Calculated properties

According to PBEsol, MoSi2-type Ti2Pd (I4/mmm) (-0.75% isotropic strain within the (110) plane) (remark: without LO-TO splitting) has a maximum zone-center phonon frequency (no LO-TO splitting) of 322 cm-1.

At the PBEsol level, Cu1 Mo1 Pt2 (Pmmm) (remark: without LO-TO splitting) shows a maximum zone-center phonon frequency (no LO-TO splitting) of 223 cm-1.

At the HSE06 level, Al2 N1 P1 (P-4m2) (remark: without LO-TO splitting) shows a maximum zone-center phonon frequency (no LO-TO splitting) of 624 cm-1.

At the r2SCAN level, Lu1 N3 Y2 (Imm2) (remark: without LO-TO splitting) shows a maximum zone-center phonon frequency (no LO-TO splitting) of 558 cm-1.

According to PBEsol, As4 Be1 Cd1 Ge2 (I-4) (remark: without LO-TO splitting) has a maximum zone-center phonon frequency (no LO-TO splitting) of 482 cm-1.

At the HSE06 level, ordered Sc2Si0.5Ge0.5S (I-4m2) (remark: without LO-TO splitting) shows a maximum zone-center phonon frequency (no LO-TO splitting) of 341 cm-1.

According to PET-OMat-S (machine-learned potential), B6 Ti2 Zr1 (R-3m) (in the unit cell of Ti2GaB6) (remark: without LO-TO splitting) has a maximum zone-center phonon frequency (no LO-TO splitting) of 938 cm-1.

At the HSE06 level, ordered Ca2NCl0.5I0.5 (R-3m) (-2.4% isotropic strain within the (11-20) plane) (remark: without LO-TO splitting) shows a maximum zone-center phonon frequency (no LO-TO splitting) of 511 cm-1.

According to HSE06, In2BP2Sb (P3m1) (remark: without LO-TO splitting) has a maximum zone-center phonon frequency (no LO-TO splitting) of 575 cm-1.

At the PET-OMAD-S (machine-learned potential) level, NaBC (P-6m2) (remark: without LO-TO splitting) shows a maximum zone-center phonon frequency (no LO-TO splitting) of 938 cm-1.

According to HSE06, Cl6 Fr1 K1 Ti1 (F-43m) (remark: without LO-TO splitting) has a maximum zone-center phonon frequency (no LO-TO splitting) of 329 cm-1.

At the PBEsol level, Co1 Ni4 Pd1 (P3m1) (uniaxial strain ∥ [11-20]: +2.4%) (remark: without LO-TO splitting) shows a maximum zone-center phonon frequency (no LO-TO splitting) of 298 cm-1.

At the HSE06 level, Hg2 Mg1 Pb1 S4 (I-42m) (remark: without LO-TO splitting) shows a maximum zone-center phonon frequency (no LO-TO splitting) of 322 cm-1.

At the PET-OMat-S+D3(BJ) (machine-learned potential) level, ordered Cd0.4Zn0.6S0.4Te0.6 (R3m) (+0.8% isotropic strain within the (0001) plane) (remark: without LO-TO splitting) shows a maximum zone-center phonon frequency (no LO-TO splitting) of 308 cm-1.

According to PBEsol, SnGeSi4 (P3m1) (+0.8% uniaxial strain along [0001]) (remark: without LO-TO splitting) has a maximum zone-center phonon frequency (no LO-TO splitting) of 474 cm-1.

At the HSE06 level, Ag1 Ca1 Eu1 Mg1 (F-43m) (remark: not the ground state; without LO-TO splitting) shows a maximum zone-center phonon frequency (no LO-TO splitting) of 183 cm-1.

According to PBEsol, VWRhPd (Pmmm) (remark: without LO-TO splitting) has a maximum zone-center phonon frequency (no LO-TO splitting) of 250 cm-1.

At the GFN1-xTB (tight binding) level, Ge5 Si1 (P21) (remark: without LO-TO splitting) shows a maximum zone-center phonon frequency (no LO-TO splitting) of 304 cm-1.

According to PET-MAD-S 1.6 (machine-learned potential), Ge2 Mo1 Sb2 Zr1 (P4mm) (remark: without LO-TO splitting) has a maximum zone-center phonon frequency (no LO-TO splitting) of 234 cm-1.

In experiments on SrO2 (I4/mmm), the highest zone-centre phonon is 865 cm⁻¹ (powder, Raman). According to HSE06, strontium peroxide (Immm) (remark: without LO-TO splitting) has a maximum zone-center phonon frequency (no LO-TO splitting) of 944 cm-1.

According to HSE06, Cu1 La2 Ni1 (Amm2) (remark: without LO-TO splitting) has a maximum zone-center phonon frequency (no LO-TO splitting) of 137 cm-1.

At the r2SCAN level, Ag1 Br6 Li1 Pb2 (R3) (in the unit cell of LiAgPb2Cl6) (remark: without LO-TO splitting) shows a maximum zone-center phonon frequency (no LO-TO splitting) of 310 cm-1.

According to EAM (force field), full-Heusler Co2FeAl (-3% isotropic strain within the (001) plane) (remark: without LO-TO splitting) has a maximum zone-center phonon frequency (no LO-TO splitting) of 339 cm-1.

Experimentally, PtCoO2 (R-3m) has a highest zone-centre phonon of 728 cm⁻¹ (delafossite, A1g, highest of Raman-active modes only, Raman scattering). According to PET-MAD-S 1.6 (machine-learned potential), PtCoO2 delafossite (remark: without LO-TO splitting) has a maximum zone-center phonon frequency (no LO-TO splitting) of 715 cm-1.

At the PBEsol level, Nb11 Os1 (Immm) (under 6 GPa) (remark: without LO-TO splitting) shows a maximum zone-center phonon frequency (no LO-TO splitting) of 253 cm-1.

At the HSE06 level, Ca1 Pd1 Ru1 Si2 (I-4m2) (remark: without LO-TO splitting) shows a maximum zone-center phonon frequency (no LO-TO splitting) of 414 cm-1.

At the PET-OMat-S (machine-learned potential) level, Hg2 Mg4 Se1 Te5 (P3m1) (uniaxial strain ∥ [11-20]: +0.8%) (remark: without LO-TO splitting) shows a maximum zone-center phonon frequency (no LO-TO splitting) of 284 cm-1.

According to HSE06, Al2 Mg1 Se4 (I-4) (remark: without LO-TO splitting) has a maximum zone-center phonon frequency (no LO-TO splitting) of 377 cm-1.

According to LDA, CdSbP (C2) (remark: without LO-TO splitting) has a maximum zone-center phonon frequency (no LO-TO splitting) of 423 cm-1.

At the PBEsol level, GaSiO3 (P-31m) (remark: without LO-TO splitting) shows a maximum zone-center phonon frequency (no LO-TO splitting) of 879 cm-1.

According to r2SCAN, ordered Mg0.5Zn0.5S0.75Se0.25 (P3m1) (uniaxial strain ∥ [11-20]: +1%) (remark: without LO-TO splitting) has a maximum zone-center phonon frequency (no LO-TO splitting) of 388 cm-1.

At the PBEsol level, Mg2 O6 Sc1 Ta1 (R3) (+0.75% isotropic strain within the (0001) plane) (remark: without LO-TO splitting) shows a maximum zone-center phonon frequency (no LO-TO splitting) of 770 cm-1.